Computed values

Within DFT (PBEsol), Mo2 Ni1 W1 (I4/mmm, no. 139) is found to have a bulk modulus K of 267 GPa.
Ga3 In2 P4 Sb1 (R3m, no. 160) (-0.8% (0001) biaxial strain) was studied in DFT (PBEsol) (remark: without LO-TO splitting), where its highest optical phonon frequency at Γ equals 364 cm⁻¹.
Within r2SCAN+rVV10, CuSnSeS2 (C2/m) is found to have a volumetric mass density of 4.696 g/cm^3, an average nearest-neighbor distance of 2.383 Å, a unit-cell edge length a of 12.96 Å, a unit-cell edge length b of 3.617 Å, a unit cell dimension c of 9.853 Å and a conventional-cell β of 94.90 deg.
Within SevenNet-0 (machine-learned potential), Al1 Fe2 Ge1 (Fm-3m, no. 225) is found to have a softest optical mode frequency at q = 0 (negative if unstable) of 144.5 cm⁻¹.
Within DFT (PBEsol), magnesium aluminate spinel (remark: without LO-TO splitting) is found to have a highest optical phonon frequency at Γ of 742 cm⁻¹. Experiment gives it a highest zone-centre phonon of 768 cm⁻¹ (cubic spinel, single crystal, confocal Raman).
Al1 Ba1 Mg1 Sn2 (I-4m2, no. 119) (sheared by +2.25% between the [001] and [100] axes) was studied in HSE06 hybrid DFT, where its density of states within about 0.2 eV of the Fermi energy equals 0.387 states/eV per atom, its strain energy per atom equals 0.885 meV per atom and its σ_shear equals 0.424 GPa.
Nb7 Pt1 (I4/mmm, no. 139) was studied in r2SCAN meta-GGA, where its softest optical mode frequency at q = 0 (negative if unstable) equals 108.1 cm⁻¹.
Al6 Nb2 Ni3 Rh1 (I4mm, no. 107) (5 GPa) was studied in HSE06 hybrid DFT, where its cell volume per atom equals 13.2 A^3/atom.
Within HSE06+D3(BJ), Bi1 S6 Sb3 (Cm, no. 8) (1.5 GPa) is found to have a calculated band gap of 0.86 eV.
Fe1 V5 (Cmmm, no. 65) was studied in SevenNet-0 (machine-learned potential), where its ΔH_f equals -0.11 eV/atom.
cobalt monosilicide (Pnma, no. 62) (-2.4% (001) biaxial strain) was studied in r2SCAN meta-GGA, where its cell volume per atom equals 11.0 A^3/atom.
Within PET-OMAD-S (machine-learned potential), Ge2 Pt3 Si1 Ti3 (I-4m2, no. 119) is found to have a bulk modulus K of 161 GPa.
As3 Ga6 P2 Sb1 (P-4m2, no. 115) (+2% (001) biaxial strain) was studied in HSE06 hybrid DFT, where its unit-cell edge length a equals 4.100 Å, its unit cell dimension c equals 16.77 Å, its volumetric mass density equals 4.871 g/cm^3, its average nearest-neighbor distance equals 2.463 Å, its minimum first-shell distance around Sb equals 2.604 Å and its maximum first-shell Sb–neighbour separation r_max equals 2.604 Å.
Within DFT (PBEsol), Cs1 Na1 S1 (R-3m, no. 166) is found to have a Voigt–Reuss–Hill shear modulus of 6.71 GPa, a polycrystalline Young's modulus (Hill) of 17.33 GPa, a stiffness matrix element C11 of 25.61 GPa, a stiffness matrix element C12 of 9.68 GPa and a stiffness matrix element C13 of 12.21 GPa.
Ca3 Ge4 Sr1 (Cm, no. 8) ([100] axis strained uniaxially by -1%) was studied in HSE06 hybrid DFT, where its cell volume per atom equals 25.8 A^3/atom.
Within r2SCAN meta-GGA, Ag3BiSe4 (I-42m) is found to have a cell volume per atom of 28.3 A^3/atom.
Al1 As3 In2 (C222_1, no. 20) was studied in optB86b-vdW, where its electron effective mass m* equals 0.03 m0.
Hf2MoSb (P4/mmm) was studied in r2SCAN meta-GGA, where its volumetric mass density equals 12.04 g/cm^3, its average nearest-neighbor distance equals 2.953 Å, its unit-cell edge length a equals 3.596 Å, its unit cell dimension c equals 6.128 Å and its average distance from the Mo site to its 10 nearest neighbors equals 2.962 Å.
Within HSE06@PBE, vacancy-ordered double perovskite cesium hexachloroplatinate is found to have a calculated E_g^dir of 3.391 eV. When it is measured, the optical gap is 2.16 eV (powder).
Al1 Ga1 O2 (R-3m, no. 166) ([1-100] axis strained uniaxially by +1.2%) was studied in r2SCAN meta-GGA, where its softest optical mode frequency at q = 0 (negative if unstable) equals 118.4 cm⁻¹.
Within vdW-DF3-opt2, Al5P2As2Sb (R3m) is found to have a calculated E_g^dir of 0.700 eV.
VRh (Cmmm) (+4.5% biaxial strain in the (100) plane, other dimensions held) was studied in r2SCAN meta-GGA, where its density of states within about 0.2 eV of the Fermi energy equals 0.543 states/eV per atom, its mean Fermi speed equals 2.972 10⁵ m/s, its strain energy per atom equals 81.80 meV per atom and its average in-plane normal stress (+ tensile, − compressive) equals 19.55 GPa.
Within r2SCAN meta-GGA, Ba1 Cu1 Se3 Y1 (P2_1/m, no. 11) is found to have an electron effective mass m* of 0.53 m0.
Within DFT (PBEsol), ST12 germanium (sheared by +1.12% between the [110] and [001] axes) is found to have a softest optical mode frequency at q = 0 (negative if unstable) of 49.09 cm⁻¹.